| formula | space group | theory | remark | magnetic moment per atom [μB/atom] | measured |
|---|---|---|---|---|---|
| triclinic Cu4O9As2 | - | r²SCAN | - | 0.0 | - |
| Al3CuNb2 | No. 166 | r²SCAN | - | 0.0 | - |
| LaMn7O12 | Im-3 | r²SCAN | - | 1.4 | LaMn7O12 (C2/m): net moment 0.2 μB/atom (a remanent moment, at a low temperature, by magnetisation measurements, on a polycrystal) |
| ScGe2 | No. 63 | r²SCAN | - | 0.0 | - |
| Sr2Pd6Ge | C2/m | r²SCAN | - | 0.0 | - |
| Ca8Nb7O19(AsO7)(O2)3 | P1 | r²SCAN | - | 0.0 | - |
| Ag2CaLi3 | No. 12 | r²SCAN | - | 0.0 | - |
| Zn2Pd2Sr | No. 139 | r²SCAN+rVV10 | - | 0.0 | - |
| InY3O6 | No. 148 | r²SCAN | - | 0.0 | - |
| Hg16Cd15PtO16Se16 | P1 | r²SCAN | - | 0.0 | - |
| ScGdS3 | No. 62 | r²SCAN | the magnetic order is undecided | 0.0 | - |
| Zr5MgN6 | No. 12 | r²SCAN | - | 0.0 | - |
| Fe5B3 | I4/mcm | r²SCAN | - | 1.4 | - |
| NbCrSi | P-62m | PBEsol | - | 0.0 | - |
| Sr3Ga4O9 | R32 | r²SCAN | - | 0.0 | - |
| rhombohedral AlBiO3 | No. 161 | HSE06 | - | 0.0 | - |
| CaCeGe2 | Cmcm | r²SCAN+rVV10 | the magnetic order is undecided | 0.4 | - |
| ZnBa4O | No. 63 | r²SCAN | - | 0.0 | - |
| chalcopyrite CdGeP2 | I-42d | r²SCANh | - | 0.0 | - |
| OsYSr2O6 | No. 14 | r²SCAN | - | 0.0 | - |
| Ba8Sr7MoO4(O2)14 | P1 | r²SCAN | - | 0.0 | - |
| Zn2Au3Ba3 | No. 63 | r²SCAN | - | 0.0 | - |
| W4Ta3 | No. 139 | r²SCAN | - | 0.0 | - |
| tetragonal double perovskite GaSr2SbO6 | - | r²SCAN | - | 0.0 | - |
| Al8CuSi7O28 | No. 1 | r²SCAN | - | 0.0 | - |
| MgRu2O6 | P-31m | r²SCAN | - | 0.0 | - |
| GdCuO2 | R-3m | r²SCAN+U+rVV10 | - | 0.0 | - |
| Ga2Zn3Ba3 | No. 63 | r²SCAN | - | 0.0 | - |
| ZnAlON | P3m1 | HSE06 | - | 0.0 | - |
| LiZnCl3 | Cmc21 | r²SCAN | - | 0.0 | - |
| TiZrN2 | No. 166 | r²SCAN | - | 0.0 | - |
| Ir3GdB2 | No. 191 | r²SCAN | the magnetic order is undecided | 0.0 | - |